[r²SCAN+rVV10] indium gallium aluminum phosphide (InGaAlP3) in Imm2, (010) face, 5.9 Å film: IP = 5.55 eV
[r²SCAN] rock salt TaC (001), 4.5 Å film: workfunction = 3.14 eV [measured: work function 4.3 eV ((001) face, experiment quoted from Aizawa)]
[PBE+D3] Bi3SbTe6, neutral missing Te atom (site 5 of 6) in a sheet, 20-atom cell (remark: doubtful): conduction band minimum below the vacuum level = 4.31 eV
[GGA-PBEsol] manganese nickel chloride (MnNiCl4), In replacing Mn in a sheet, 25% In: vertical distance between the top and bottom atoms = 2.787 Å, ⟨d⟩ from the doped site to its 6 NNs = 2.519 Å, per-atom area change ΔA/A0 = 1.408 %
[vdW-DF-cx] 2H-TaS2, isolated sheet, 4 layers: density of electronic states g(E) within roughly 0.2 eV on either side of the Fermi level = 0.755 states/eV per atom
[r²SCAN] Ge2Sb2Se2S3 in Cm (remark: doubtful: it includes the strain energy of another functional's geometry): formation enthalpy = -0.20 eV atom⁻¹
[GGA-PBE] GaAl2SbAs2 (100) in I-4m2, 6.3 Å film: IP = 4.92 eV
[GGA-PBEsol] rhombohedral LiNbO3 (11-20) in R3c, 7.8 Å film: IP = 7.23 eV
[GGA-PBEsol] beryllium osmium silicide (BeOs2Si), thin (110)-oriented layer, about 8 Å thick (on the ordered crystal's own axes): workfunction = 5.07 eV
[GGA-PBE] HfTiGe2Si2 (110) in F222, 4.4 Å film: workfunction = 4.39 eV
[GGA-PBEsol] intermetallic Pd3Ni in C2/c: net magnetic moment μ = 0.49 Bohr magnetons per atom
[GGA-PBEsol] Ba2ZnMoO6 in Fm-3m, (110) surface, 5.8 Å film: conduction band minimum below the vacuum level = 2.86 eV